compound; symmetry; case; method; remark; result; expt.
o-HfO₂; Pca2₁; -; r2SCAN; -; V/N 11.0 Å^3/atom; HfO2 (P21/c): volume 11.53 Å³/atom (diffraction)
ordered ZrSe₀.₇₅S₀.₂₅; C2; -; PET-OMat-S (machine-learned potential); -; "VRH shear modulus G 71.27 GPa; polycrystalline Young's modulus (Hill) 178.4 GPa; Poisson's ratio (Hill) 0.252; longitudinal acoustic velocity (polycrystalline average) 5.670 km/s; polycrystalline transverse sound velocity 3.265 km/s; Debye temperature from elastic constants 399.8 K"; -
V4GaPb; P4/mmm; -; PET-MAD-S 1.6 (machine-learned potential); without LO-TO splitting; ω_max(Γ) 317 cm^-1; -
MgCd3Zn6S10; Pm; -; PET-MAD-S 1.6+D3(BJ) (machine-learned potential); -; K0 69 GPa; -
CsCl-type RuAl; -; +1.6% biaxial strain in the (110) plane, other dimensions held; MACE-MPA-0 (machine-learned potential); -; "E_strain 9.338 meV/atom; mean in-plane stress σ∥ (positive = tensile) 6.544 GPa"; -
BiNiO₃; Imma; -; HSE06; -; calculated band-gap energy 0.00 eV; BiNiO3 (triclinic distorted perovskite, P-1): band gap 1.1 eV (powder, soft X-ray emission and absorption)
Mn₃SnGe₂; P6/mmm; -; SevenNet-0 (machine-learned potential); -; V/N 16.4 Å^3/atom; -
LiTcO₄; Cmcm; on the lattice of LiMnO4; PBEsol; -; median optical transition energy 6.219 eV; -
HgBe₃S₃Te; P3m1; -; PBEsol; -; calculated lowest direct bandgap 0.473 eV; -
MnCo₄Ni; P2/m; on the lattice of MnCo4Pd; r2SCAN; -; net spin moment 1.99 Bohr magnetons per atom; -
Zr₂B₃; Cmcm; -1% uniaxial strain along [001]; PET-OMAD-S (machine-learned potential); -; "E_strain 1.591 meV/atom; uniaxial stress (tension positive) -4.442 GPa"; -
TaSn2S6; R-3; -; rVV10; without LO-TO splitting; ω_max(Γ) 338 cm^-1; -
SrTiO₃; R-3c; -; LAK; -; calculated lowest direct bandgap 2.417 eV; SrTiO3 (cubic perovskite): smallest direct gap 3.75 eV (298 K, Gamma-Gamma)
CdSb₂; I4₁22; -; PBEsol; -; K0 36 GPa; -
Hf₆NO; R-3; -; AM05; -; density of states within about 0.2 eV of the Fermi energy 0.496 states/eV per atom; -
Sr₂Cu₂Cr₂TeS₅; Pm; on the lattice of Ba2Cu2Cr2TeS5; WC; -; largest local magnetic moment (spin contribution) 3.247 μ_B; -
TiPtAu7; Imm2; -; PBEsol; doubtful: it relaxed to a cell whose proportions differ from the given one's by over 8%; K0 175 GPa; -
InMgSb; R3m; -; r2SCAN; -; density of states within about 0.2 eV of the Fermi energy 0.308 states/eV per atom; -
YIr3Si2; P6/mmm; -; HSE06; -; "density of states within about 0.2 eV of the Fermi energy 0.209 states/eV per atom; VRH shear modulus G 137.3 GPa; polycrystalline Young's modulus (Hill) 343.2 GPa; C11 406.9 GPa; C12 105.4 GPa; C13 139.6 GPa"; -
CsRbH₂Cl₄; I422; at 0.5 GPa; BEEF-vdW; doubtful; hole eff. mass (directional harmonic avg.) 1.644 mₑ; -
Zr₈Cu₂FeNi; P422; -; BEEF-vdW; -; density of states within about 0.4 eV of the Fermi energy 1.261 states/eV per atom; -
La4Y4SnGe3S2; Amm2; -; PBEsol; -; density of states within about 0.4 eV of the Fermi energy 0.686 states/eV per atom; -
LaCoGe; P4/nmm; -; rVV10; -; "density of states within about 0.2 eV of the Fermi energy 0.643 states/eV per atom; spin polarisation of the electronic states near the Fermi level 17.87 %; largest local magnetic moment (spin contribution) 0.558 μ_B; magnetocrystalline anisotropy per atom (positive favours an easy axis over an easy plane) -0.034 meV/atom; MAE per unit volume (positive for easy-axis anisotropy) -0.256 MJ/m³; orbital contribution to the magnetic moment of the most magnetic element 0.027 μ_B"; -
TaS₂; -; ultrathin sheet; LDA; -; density of states within about 0.2 eV of the Fermi energy 0.565 states/eV per atom; -
TiO₂; P3₁21; -; HSEsol; -; calculated band-gap energy 5.04 eV; TiO2 (phase not stated): band gap 3.0 eV (298 K)
C4H6N2S3; P21/c; -; HSE12; -; calculated lowest direct bandgap 4.103 eV; -
Pd7PbP2; I4/mmm; +2.4% biaxial strain in the (001) plane, other dimensions held; WC; -; calculated band-gap energy 0.00 eV; -
NaLiZnO₂; P3m1; -2.4% uniaxial strain along [0001]; LDA; -; calculated band-gap energy 1.89 eV; -
Ga₂S₂Te; R-3m; -3% biaxial strain in the (0001) plane; TM; -; density of states within about 0.2 eV of the Fermi energy 0.244 states/eV per atom; -
ZrSeTe; P1; -; vdW-DF-C09; -; density of states within about 0.4 eV of the Fermi energy 0.223 states/eV per atom; -
cubic Laves phase GdAl₂; -; -; PBEsol; -; "density of states within about 0.2 eV of the Fermi energy 0.531 states/eV per atom; spin polarisation of the electronic states near the Fermi level -26.61 %; largest local magnetic moment (spin contribution) 6.923 μ_B"; -
Cu₂Au₃Ge; Cmmm; on the lattice of Cu2Au3Sn; r2SCAN; -; density of states within about 0.2 eV of the Fermi energy 0.309 states/eV per atom; -